## In2GeSTe2 (space group P3m1), neutral Te vacancy (next to 6 In), 24-atom cell, from the pure elements
DFT-HSE06 results
remark: doubtful: it includes the strain energy of another functional's geometry
formation energy E_f: 1.01 eV

## Ge6S3SeTe2 (space group P1), neutral Ge-on-S antisite (5-fold site), 24-atom cell, from the pure elements
MS0 results
remark: doubtful: it includes the strain energy of another functional's geometry
formation energy E_f: 1.39 eV

## CV2 (space group P-3m1, no. 164), Zr at the vanadium position, substitution level 1/18
DFT-HSE06 results
density of states within about 0.4 eV of the Fermi energy: 0.366 states/eV per atom

## Ta2CrS5Se (space group Cm, no. 8)
HISS results
largest on-site spin moment: 2.817 Bohr magnetons

## W5Mo2C7 (space group P-6m2, no. 187)
DFT-PBEsol results
density of states within about 0.4 eV of the Fermi energy: 0.185 states/eV per atom

## K4BeP2 (space group R-3m, no. 166)
DFT-HSE06 results
lattice parameter a: 5.579 Å
lattice parameter c: 25.17 Å
density ρ: 1.669 g/cc
average nearest-neighbor distance ⟨dNN⟩: 2.737 Å
minimum interatomic distance: 1.985 Å
experiment: a = 5.588, c = 25.132 Å (structure determination)

## Y3Ni6Al2 (space group Im-3m, no. 229)
GAM results
density of states within about 0.4 eV of the Fermi energy: 0.647 states/eV per atom

## Ta5Al3C (space group P-31m)
DFT-PBEsol results
density of states within about 0.4 eV of the Fermi energy: 0.420 states/eV per atom

## Pb3Sn2Se2Te3 (space group C2/m, no. 12)
HSE12 results
calculated energy band gap: 0.55 eV

## HfTeSCl2 (space group Cm, no. 8)
v2-sregTM results
energy at which optical absorption first reaches 10 per micrometre: 1.871 eV
589 nm reflectivity: 26.94 %
refractive index at a wavelength of 589 nm: 2.894
imaginary part of the refractive index at 589 nm: 0.826
refractive index at a wavelength of 193 nm: 2.047
imaginary part of the refractive index at 193 nm: 1.141

## Ru3Rh3Co (space group R3m, no. 160), Cu at the Ru position (site 3 of 3), dopant: Cu, 16.7%
DFT-PBEsol results
spin polarization ratio near the Fermi energy: -6.48 %
largest on-site spin moment: 1.763 Bohr magnetons

## Ca2Pt4GaSn3 (space group P-4m2, no. 115), neutral H interstitial defect, supercell size: 30 atoms, reference: pure elements
DFT-r2SCAN results
formation energy E_f: 0.07 eV

## InSn (space group Pmmn), (001) surface, 20.1 Å film
DFT (LDA) results
remark: doubtful: it includes the strain energy of another functional's geometry
surface energy σ: 0.44 J m⁻²

## YHOSe(010) surface (space group P2_1/m, no. 11), film thickness 11.8 Å
DFT-HSE06 results
surface energy σ: 0.63 J m⁻²

## MgCd3S3Se (space group Cm)
DFT-r2SCAN results
E_f: -1.00 eV atom⁻¹

## In3GaPAs3(11-20) surface (space group P3m1, no. 156), film thickness 10.5 Å
DFT-r2SCAN results
E_vac − E_CBM: 3.98 eV

## Sn2Se3 (space group R-3c, no. 167)
vdW-DF2 results
atomic volume: 32.1 Å3/atom

## Mg4As3 (space group I-43d, no. 220), Pb at the Mg position, substitution level 1/16
r2SCAN+rVV10 results
substitution energy: 1.44 eV

## Nb3Mo4 (space group R3m), neutral Mo-on-Nb antisite (site 3 of 3), 28-atom cell
DFT-r2SCAN results
mean radial displacement of the defect's first coordination shell (positive outward): -0.023 Å
largest host-atom relaxation distance: 0.026 Å

## Ti3Mo2Pt (space group P4/mmm, no. 123), neutral Pt-on-Mo antisite defect, supercell size: 24 atoms, reference: pure elements
DFT-r2SCAN results
formation energy E_f: -2.55 eV

## V3Cr (space group P4/mmm, no. 123)
DFT-HSE06 results
density of states within about 0.4 eV of the Fermi energy: 1.013 states/eV per atom

## LaSeO3F (space group P-1, no. 2)
HSEsol results
calculated energy band gap: 5.65 eV

## SrNiAl2 (space group R3m, no. 160)
r2SCAN+rVV10 results
E_f: -0.36 eV atom⁻¹

## PdNi2 (space group P-3m1, no. 164)
PET-OMat-S (machine-learned potential) results
elastic tensor component C44: 61.59 GPa
ν_VRH: 0.330
vL (polycrystal): 5.332 km/s
polycrystalline transverse sound velocity: 2.684 km/s
Debye temperature from elastic wave velocities: 386.4 K

## CaAgO2 (space group C2/m, no. 12)
DFT-r2SCAN results
incompressibility: 107 GPa

## Pd5Ag2Bi (space group C2/m, no. 12), neutral Ag-on-Pd antisite defect (next to 4 Ag, 2 Bi and 6 Pd), 32-atom simulation cell
DFT-r2SCAN results
density of states within about 0.4 eV of the Fermi energy: 0.399 states/eV per atom

## K2HOCl (space group P2_1/m, no. 11)
r2SCAN+D3(BJ) results
atomic volume: 20.4 Å3/atom

## LaInF6 (space group Fm-3m), Cl substituting for F, 1 in 24
DFT-r2SCAN results
remark: doubtful: the cells may differ in a second way, such as a distortion that only some of them made, so their differences needn't come from the stated change
relative change in volume per atom: -5.864 %

## Sc4AgZn (space group P4/mmm, no. 123), Cd at the Zn position, substitution level 1/4
DFT-r2SCAN results
substitution energy: 0.31 eV

## Mg4Ag5Zn (space group P4/mmm, no. 123)
DFT-r2SCAN results
E_f: -0.18 eV atom⁻¹

## TaV2Co5 (space group I4/mmm, no. 139)
BEEF-vdW results
remark: doubtful: it includes the strain energy of another functional's geometry
E_f: -0.12 eV atom⁻¹

## K2CaCdSb2 (space group P-4m2, no. 115)
AM05 results
calculated maximum gap around the Fermi energy: 0.758 eV
calculated energy separation between the highest filled and lowest empty states: 0.758 eV